Computed values

With r2SCAN, we obtain for CaHg2 [P6/mmm, #191] a lattice constant a of 4.939 Å and a c-axis lattice parameter of 3.581 Å. In the lab, it shows a = 4.887, c = 3.573 Å (cell quoted from ICSD entry 58901).
With r2SCAN on r2SCAN+rVV10 geometries, we obtain for a Mo atom (in F4Mo; bonded to 4 F, and to 3 O of the surface) of reacted MoF6 (split into F4Mo (on Al and O) and 2 × F (on Al)) on bare α-Al2O3(0001) (coverage 0.73 per nm²) (remark: other products may be lower) a ground-state q_Bader(Mo) of 2.98 e.
With r2SCAN+rVV10, we obtain for the reaction N-H* + MoOF4 → N-MoOF3* + HF on amorphous Si3N4 surface with 4.3 NH2 nm⁻² and 4.3 NH nm⁻² (supercell area of 1.16 nm²) (remark: this method missed its lab check on barriers; an electron probably moves on adsorption; its edge-sharing tetrahedra may be unusually reactive; one patch of a glass that a learned potential made; the slab has a lower form) an activation barrier from the adsorbed state of 0.87 eV.
With transition-state theory on rev-vdW-DF2//r2SCAN+rVV10, we obtain for the reaction Al (adatom) + Ga (top layer) → Al (top layer) + Ga (adatom) (an adatom's exchange into the top layer) on clean GaN(10-10) (1.32 nm² cell) (remark: not checked against measurements) a log10 of the rate constant in s⁻¹ at 700 °C of 7.4, a log10 of the rate constant in s⁻¹ at 900 °C of 8.3 and a log10 of the rate constant in s⁻¹ at 1100 °C of 8.9.
Calculations on a Ga atom (with a share of the trapped electrons; neighbours O at 1.85, 1.88 and 1.93 Å; nearest metal In at 2.56 Å; 4.25 Å from the defect) at interstitial H (charge -1; as a hydroxyl; nearest metals In at 2.7 Å, In at 2.7 Å, In at 2.7 Å, Ga at 2.8 Å and In at 3.2 Å) in indium gallium oxide (amorphous, 3 In per 1 Ga) with r2SCAN (remark: a learned potential made the glass; metals trap two of the electrons, and in HSE06 such forms are almost never as stable as charge +1; includes a lasting rearrangement of the glass) yield a sphere-projected s population difference for the same atom (defective minus defect-free) of 0.07.
With ωB97M-V//ωB97X-D3(BJ), we obtain for ion-pair production in the gas phase (e + CrBr4 → CrBr3⁺ + Br⁻ + e) (remark: not checked against measurements; the double hybrid and the other functionals disagree; a ground state's spin is unsure; spin-contaminated) an E_th (thermochemical, 0 K) of 8.39 eV.
Calculations on AlH3Cl* → AlH2Cl* + H* on Cu(111) with r2SCAN+rVV10//rev-vdW-DF2 (remark: this method puts whole depositions too far uphill) yield a ΔE_rxn (species adsorbed separately) of -0.11 eV.
With r2SCAN ΔSCF, we obtain for a Ga atom (with a share of the trapped electrons; neighbours O at 1.84, 1.89 and 1.92 Å; nearest metal In at 2.57 Å; 2.71 Å from the defect) at interstitial H (charge -1; as a hydroxyl; nearest metals In at 2.6 Å, Ga at 2.7 Å, In at 2.7 Å, In at 3.1 Å and Zn at 3.2 Å) in non-crystalline In–Ga–Zn oxide with [In]:[Ga]:[Zn] = 10:1:1 (remark: not checked against measurements; a learned potential made the glass; metals trap two of the electrons, and in HSE06 such forms are almost never as stable as charge +1; includes a lasting rearrangement of the glass; without the cell's charged background, about 0.2 eV higher per unit of positive charge) a Ga 2p XPS binding energy shift vs. the mean over Ga atoms in the defect-free film of -0.25 eV.
Calculations on a vacancy of N at the 180° domain wall on (10-10) in wurtzite AlN (the zigzag inversion boundary IDB*, charge +1, one defect per 185 Å² of wall, wall moving held flat) with PBEsol on r2SCAN+rVV10 geometries (remark: not checked against measurements) yield an intrinsic domain-wall motion barrier (no defect) for the same wall area of 5.594 eV.
Calculations on the (100) 180° domain wall in tetragonal PbTiO3 with r2SCAN (remark: the same calculation in r2SCAN+rVV10 missed its lab check) yield a domain wall width 2ξ from a tanh fit of 2.2 Å.
With HSE06 ΔSCF on r2SCAN+rVV10 geometries, we obtain for a Cl atom (in Cl5Si2; bonded to Si, and to Hf of the surface; one of 2 alike) of the adsorbed product of the step O-H* + Si2Cl6 → O-Si(SiCl3)Cl2* + HCl (SiCl3 = trichlorosilyl) on OH-terminated m-HfO2(-111) (terminal OH: 2.3 nm⁻², bridging OH: 2.3 nm⁻²) (surface coverage 0.76 nm⁻²) (remark: not checked against measurements; the product may have lower forms) a ΔE_B(Cl 2p3/2) relative to Si-bonded Cl in Si2Cl6 gas of -2.42 eV.
Calculations on CaSi [Cmcm, #63] with PBEsol + defect scattering theory (remark: not checked against measurements; this defect holds the excess only below a site fraction of about 7e-10 at 400 °C) yield a ρ_0 per at.% excess Si (dilute limit, Ca vacancies) of 55.4 μΩ-cm.
Calculations on the aqueous conversion of [Zr(C6H5O7)(OH)(H2O)4] (square antiprismatic, singlet, ligand bound by 1 alcohol O and 2 carboxyl O, protonated at carboxyl O) to [Zr(C6H6O7)(OH)2(H2O)] (octahedral, singlet, ligand bound by 1 alcohol OH and 2 carboxyl O, protonated at carboxyl O and coordinated alcohol O) (balanced by liquid water; ligand, in any protonation state: citrate) with r2SCAN-D4/SMD//B3LYP-D4 with no outer waters (remark: not checked against measurements) yield a standard Gibbs free energy change at 25 °C of -1.8 kJ mol⁻¹.
Calculations on molybdenum substituting for titanium in TiSi2 [Fddd, #70] (a < b < c axis setting) with r2SCAN yield a defect relaxation volume (192-site supercell) of -2.9 Å³, a nearest defect atom–Si distance of 2.55 Å and a Bader net charge of the molybdenum atom forming the defect of 0.22 e.
Calculations on the elementary step Al(CH3)F2* → Al(CH3)F* + F* at the Al/Ni-terminated (110) surface of NiAl with rev-vdW-DF2 yield a length of the breaking Al-F bond in the transition state of 2.46 Å, an absolute value of the transition-state imaginary frequency, frozen slab of 79 cm-1, a total net Bader charge of the adsorbed species in the TS geometry of -0.53 e and a zero-point energy correction to the forward activation energy of -0.03 eV.
With r2SCAN+rVV10//rev-vdW-DF2, we obtain for the reaction SiH4* + Br* → SiH3* + HBr* on Si-terminated Mo3Si(110) (remark: not checked against measurements) a ΔE_rxn (species adsorbed separately) of 1.09 eV.
With LDA, we obtain for rhombohedral BiAlO3 [R3c] (remark: not checked against measurements; the cell is polar, so this may be a frozen ferroelectric's response) a static k value (at 0 K) of 54.6.
Calculations on NH3-assisted hydrolysis of the Ge–Si bond in the SiGe cluster model Ge(SiH3)(OH)2-SiH3 in aqueous solution (associative pathway, 3 additional explicit waters, etchant concentration 1 mol/L) with ωB97M-V/SMD//B3LYP-D4 (remark: this method missed its lab check) yield a Gibbs free energy of association of the separated reactants into the reactant complex at 25 °C of 16.4 kJ mol⁻¹, a ΔG of the first intermediate (adduct) vs. separated reactants at 25 °C of 51.8 kJ mol⁻¹, a ΔG(IM2) relative to isolated reactants (bond cleaved, new group on central atom, T = 25 °C) of 104.4 kJ mol⁻¹, a ΔG(TS3, H transfer) vs. separated reactants at 25 °C of 111.4 kJ mol⁻¹ and a Gibbs free energy of the product complex relative to the separated reactants at 25 °C of -11.0 kJ mol⁻¹.
Calculations on the gas-phase reaction [InCl2I]2 → 2 InCl2I with PBE0-D3(BJ) yield a heat of dissociation at 298 K of 119.5 kJ mol⁻¹ and a ΔS_rxn at 298 K and 1 bar of 183 J/(mol K).
Calculations on interstitial sodium in alpha-quartz SiO2 [P3221, #154] (charge 0, spin 1/2, about C1 symmetry, nucleus: O with 2 Si at 1.60 to 1.72 Å and 1 Na at 2.18 Å, 1.72 Å from the atom with the most spin) with DD-PBE0 on HSE06 geometries (remark: this charge is never the stable one) yield a ¹⁷O hyperfine coupling (A_xx + A_yy + A_zz)/3 of -28.5 MHz, an A_dip(¹⁷O) (A∥ = A_iso + 2A_dip) of -2.57 MHz, a ¹⁷O quadrupole coupling constant of -5.89 MHz and a Voronoi atomic spin population ρ of 0.021 electrons.
With ωB97X-D3(BJ), we obtain for gaseous GeCl(NH2)⁻ (doublet, anion of: amidochlorogermanium) a q_Hirshfeld(Ge) of -0.24 e, a q_Hirshfeld(Cl) of -0.47 e, a Hirshfeld charge of the amido ligand of -0.30 e, a Hirshfeld spin density on Ge of 0.87, a Hirshfeld spin density on Cl of 0.06 and a Hirshfeld-integrated spin density on the amide (NH2) ligand of 0.07.
Calculations on the step HCl(ad) + O(ad) → OH(ad) + Cl(ad) on the Ni termination of δ-Ni2Si(100) in the b < a < c cell setting with rev-vdW-DF2 yield a length of the breaking Cl-H bond in the transition state of 1.30 Å, a d(H–O) at the transition state for the incipient bond of 2.65 Å, an absolute value of the transition-state imaginary frequency, frozen slab of 53 cm-1, a total net Bader charge of the adsorbed species in the TS geometry of -1.32 e and a zero-point energy correction to the forward activation energy of -0.01 eV.
With a collision-limit estimate on ωB97M(2)//PBE0-D3(BJ), we obtain for the gas-phase reaction YCl2(OiPr) → YCl2 + OiPr (remark: not checked against measurements) a common logarithm of an upper bound on the high-pressure-limit rate constant in s⁻¹ at 200 °C of -36.4, a common logarithm of an upper bound on the high-pressure-limit rate constant in s⁻¹ at 300 °C of -26.8 and a common logarithm of an upper bound on the high-pressure-limit rate constant in s⁻¹ at 400 °C of -20.0.
Calculations on gaseous ZrCl4(PMe3) (name: tetrachloro(trimethylphosphine)zirconium) with ωB97X-D3(BJ) yield a q_Hirshfeld(Zr) of 0.51 e, a lowest Cl Hirshfeld atomic charge of -0.22 e, a most positive Hirshfeld charge on a single Cl atom of -0.19 e and a Hirshfeld charge on the trimethylphosphine ligand of 0.28 e.
Calculations on the aqueous half-reaction [Co(OH)2(H2O)4]⁺ + H⁺ + e⁻ ⇌ [Co(OH)(H2O)5]⁺ with ωB97M-V/SMD//B3LYP-D4 with 12 explicit outer waters (remark: the method's mean absolute error on like measurements is 0.19 V) yield a standard reduction potential on the SHE scale of 1.81 V.
Calculations on tetragonal (P42/nmc) ZrO2 with N on 1.56% of the anion sites and F on 1.56% of the anion sites (unstrained Zr32O62NF supercell) with r2SCAN+rVV10 (remark: not checked against measurements) yield a min(a_pc, b_pc, c_pc) of 5.087 Å, an intermediate pseudocubic lattice constant of 5.087 Å and a longest edge of the pseudocubic cell of 5.203 Å.
With CCSD(T)//ωB97X-D3(BJ), we obtain for the dissociation of an isolated TiBr3 molecule into TiBr2 and Br⁻ upon capture of a free electron (remark: not checked against measurements) an E_th (thermochemical, 0 K) of 0.56 eV.
With a collision-limit estimate on r2SCAN-D4//PBE0-D3(BJ), we obtain for the gas-phase reaction InCl3(NH2Me) → InCl3 + MeNH2 (remark: not checked against measurements) a common logarithm of an upper bound on the high-pressure-limit rate constant in s⁻¹ at 200 °C of 2.8, a common logarithm of an upper bound on the high-pressure-limit rate constant in s⁻¹ at 300 °C of 5.4 and a common logarithm of an upper bound on the high-pressure-limit rate constant in s⁻¹ at 400 °C of 7.3.
With r2SCAN ΔSCF on r2SCAN+rVV10 geometries, we obtain for a surface Ru atom (bonded to 6 Al and 4 Ru, and to Cl of the adsorbate; 0.1 Å above the adsorbate-free surface's top heavy atom; one of 4 alike) beside intact adsorbed Si2Cl6 on bare, unpassivated (110) RuAl (surface coverage 1.00 nm⁻²) (remark: its lab check passed, but had no case like this; its calibration, in a metal, may not carry over; at best metastable, as a reacted form is lower) a Ru 3d5/2 core-level binding energy relative to E_F (calibrated against one experimental peak) of 278.69 eV.
Calculations on the (113) twin grain boundary in MnP-structured NiSi with r2SCAN yield a minimum Ni–Ni separation of 2.47 Å, a nearest-neighbour Ni–Si spacing (minimum) of 2.24 Å and a minimum Si–Si separation of 2.52 Å.
Calculations on a substrate-free (001) film of beta-Ga2O3 (C2/m) made up of 6 cationic layers (hkl for a 12.2 × 3.0 × 5.8 Å cell, ε_biax = -2%, bare) with r2SCAN+rVV10 (remark: not checked against measurements) yield a surface energy (mean of both faces, relative to the equally strained crystal) of 2.00 J m-2, an energy relative to the bulk β (C2/m) phase without strain of 393.4 meV per cation, an energy of the equally strained crystal that it was cut from relative to the bulk β (C2/m) phase without strain of 20.6 meV per cation and a magnitude of the vacuum potential step across the slab of 0.00 eV.
Calculations on wurtzite GaN with B on 16.7% of the cation sites ((0001) film at -1% biaxial strain, one quasi-random Ga40B8N48 cell) with r2SCAN+rVV10 (remark: this method missed its lab check) yield an ε_xx^∞ (x ⊥ c) of 5.28 and an optical dielectric constant along the c-axis of 5.62.